{"compound": "Ag8 Au2 In1 Sb1", "space_group": "#12", "system": "pressure: 10 GPa", "method": "r²SCAN", "remark": "doubtful", "density of states within about 0.4 eV of the Fermi energy [states/eV per atom]": 0.222}
{"compound": "Nb2 Ru3 Ti1", "space_group": "#123", "method": "BEEF-vdW", "density of states within about 0.4 eV of the Fermi energy [states/eV per atom]": 0.945}
{"compound": "L10 PtMn", "system": "ε = +1.6% along [001], all other strain components zero", "method": "r²SCAN", "remark": "doubtful: the run may have ended in a false, metastable or unconverged electronic or spin state", "density of states within about 0.4 eV of the Fermi energy [states/eV per atom]": 0.348, "highest Γ-point phonon frequency of the simulation cell [cm^-1]": 214.3, "largest atomic spin magnetic moment [μ_B]": 4.138, "measured": "unstrained PtMn (P4/mmm): ordered moment = 4.3 μB (for Mn, neutron diffraction)"}
{"compound": "Mn1 Pt4 Ta2 V1", "space_group": "#65", "method": "PBEsol+SOC", "density of states within about 0.4 eV of the Fermi energy [states/eV per atom]": 0.746, "largest atomic spin magnetic moment [μ_B]": 2.802, "largest orbital moment magnitude on any atom [μ_B]": 0.028}
{"compound": "V2Mo2SSe7", "space_group": "P3m1", "method": "rVV10", "density of states within about 0.4 eV of the Fermi energy [states/eV per atom]": 0.246, "DOS spin polarization near EF [%]": -31.73, "shear modulus (VRH average) [GPa]": 26.49, "Hill Young's modulus EH [GPa]": 66.93, "elastic stiffness coefficient c11 [GPa]": 149.3, "elastic stiffness coefficient c12 [GPa]": 44.28}
{"compound": "SrNbO3", "space_group": "Imma", "method": "HSE", "density of states within about 0.4 eV of the Fermi energy [states/eV per atom]": 0.221}
{"compound": "BaSrLaCa3", "space_group": "I4/mmm", "method": "GGA-PBEsol", "density of states within about 0.4 eV of the Fermi energy [states/eV per atom]": 1.528, "shear modulus (VRH average) [GPa]": 9.34, "Hill Young's modulus EH [GPa]": 23.50, "highest Γ-point phonon frequency of the simulation cell [cm^-1]": 147.9, "E_mix (ref. BaSr2Ca3 and BaLa2Ca3, both P4/mmm) [meV atom⁻¹]": 26.42, "νH": 0.258}
{"compound": "silver(II) triflate", "space_group": "#2", "method": "HSE06+D3(BJ)", "density of states within about 0.4 eV of the Fermi energy [states/eV per atom]": 0.096}
{"compound": "C3 N2 V6", "space_group": "#12", "system": "keeping the Ti6C3N2 lattice", "method": "r²SCAN+SOC", "density of states within about 0.4 eV of the Fermi energy [states/eV per atom]": 0.693}
{"compound": "C1 Nb2 Se1 Te1", "space_group": "#8", "method": "DFT-LDA", "density of states within about 0.4 eV of the Fermi energy [states/eV per atom]": 0.280}
{"compound": "Al3 Ga3 P2 Sb4", "space_group": "#156", "system": "keeping the Ga3Al3P2As4 lattice", "method": "r²SCAN+D3(BJ)", "density of states within about 0.4 eV of the Fermi energy [states/eV per atom]": 0.043}
{"compound": "B6 Cr3 Mo2 W1", "space_group": "#5", "system": "keeping the Ta3Mo2WB6 lattice", "method": "rev-vdW-DF2", "density of states within about 0.4 eV of the Fermi energy [states/eV per atom]": 0.799}
{"compound": "Ge1 Mg3 O1", "space_group": "#74", "method": "rev-vdW-DF2", "density of states within about 0.4 eV of the Fermi energy [states/eV per atom]": 0.088}
{"compound": "As1 Nb2 P5 Ta2 V2", "space_group": "#8", "method": "GGA-PBEsol", "density of states within about 0.4 eV of the Fermi energy [states/eV per atom]": 0.315, "E_mix (ref. Ta2Nb4AsP5 and Ta2V4AsP5, both Cm) [meV atom⁻¹]": 13.59}
{"compound": "As8 Hf5 Zr1", "space_group": "#82", "method": "r²SCAN", "density of states within about 0.4 eV of the Fermi energy [states/eV per atom]": 0.169, "highest Γ-point phonon frequency of the simulation cell [cm^-1]": 214.5, "E_mix (ref. Hf3As4 and Zr3As4, both I-43d) [meV atom⁻¹]": -0.124}
{"compound": "vanadium", "space_group": "#229", "method": "rev-vdW-DF2", "density of states within about 0.4 eV of the Fermi energy [states/eV per atom]": 1.679, "direction-averaged Drude plasma frequency [eV]": 8.307, "product of resistivity and electron mean free path, averaged over directions [10⁻¹⁶ Ω m²]": 3.392, "measured": "plasma energy = 4.9 eV (295 K, Drude fit)"}
{"compound": "Sb2 Sn1 Y1", "space_group": "#123", "method": "DFT-LDA", "density of states within about 0.4 eV of the Fermi energy [states/eV per atom]": 0.495}
{"compound": "In1 O4 Os1", "space_group": "#14", "method": "PBEsol+SOC", "density of states within about 0.4 eV of the Fermi energy [states/eV per atom]": 0.539, "largest atomic spin magnetic moment [μ_B]": 0.166, "largest orbital moment magnitude on any atom [μ_B]": 0.008}
{"compound": "Al1 Ga4 In1 Ni6", "space_group": "#139", "method": "r²SCAN", "density of states within about 0.4 eV of the Fermi energy [states/eV per atom]": 0.421}
{"compound": "Lu1 P1 Pd1", "space_group": "#38", "method": "HSE12s", "density of states within about 0.4 eV of the Fermi energy [states/eV per atom]": 0.274}
{"compound": "Ge1 S8 V3", "space_group": "#71", "method": "r²SCAN+SOC", "density of states within about 0.4 eV of the Fermi energy [states/eV per atom]": 0.393, "largest atomic spin magnetic moment [μ_B]": 1.536, "largest orbital moment magnitude on any atom [μ_B]": 0.023}
{"compound": "Ag1 Au1 Cu1 Sb1 Se4", "space_group": "#82", "method": "r²SCAN+D4", "density of states within about 0.4 eV of the Fermi energy [states/eV per atom]": 0.344, "E_mix (ref. Ag2CuSbSe4 and Au2CuSbSe4, both I-42m) [meV atom⁻¹]": 1.424}
{"compound": "Sr2AgAuCu2Si4", "space_group": "C222", "method": "vdW-DF-cx", "density of states within about 0.4 eV of the Fermi energy [states/eV per atom]": 0.322, "E_mix (ref. SrAuCuSi2 and SrAgCuSi2, both I-4m2) [meV atom⁻¹]": -0.705}
{"compound": "MnAl2", "space_group": "P6/mmm", "method": "HISS", "remark": "not the ground state", "density of states within about 0.4 eV of the Fermi energy [states/eV per atom]": 0.352, "DOS spin polarization near EF [%]": 4.26, "highest Γ-point phonon frequency of the simulation cell [cm^-1]": 332.4, "largest atomic spin magnetic moment [μ_B]": 4.298}
{"compound": "Cr1 V1", "space_group": "#221", "method": "HSE", "density of states within about 0.4 eV of the Fermi energy [states/eV per atom]": 0.812}
{"compound": "Al7 N3 P2 Sb2", "space_group": "#160", "method": "r²SCAN", "density of states within about 0.4 eV of the Fermi energy [states/eV per atom]": 0.188}
{"compound": "Zr3PtSe8", "space_group": "P-3m1", "system": "at 3 GPa", "method": "HSE06+D3(BJ)", "density of states within about 0.4 eV of the Fermi energy [states/eV per atom]": 0.116}
{"compound": "P5 Ta3", "space_group": "#63", "system": "(010)-plane biaxial strain: +3%", "method": "DFT-LDA", "density of states within about 0.4 eV of the Fermi energy [states/eV per atom]": 0.517}
{"compound": "C2 V1 W1", "space_group": "#157", "system": "keeping the WTiC2 lattice", "method": "r²SCAN", "density of states within about 0.4 eV of the Fermi energy [states/eV per atom]": 0.361}
{"compound": "TaCo2Ru", "space_group": "P4/mmm", "method": "r²SCAN+rVV10", "density of states within about 0.4 eV of the Fermi energy [states/eV per atom]": 0.926}
{"compound": "Ge4 Si2 V3", "space_group": "#5", "method": "r²SCAN+rVV10", "density of states within about 0.4 eV of the Fermi energy [states/eV per atom]": 0.470}
{"compound": "Mo2Ru2CoIrSi6", "space_group": "Fmm2", "method": "r²SCAN+SOC", "density of states within about 0.4 eV of the Fermi energy [states/eV per atom]": 0.414}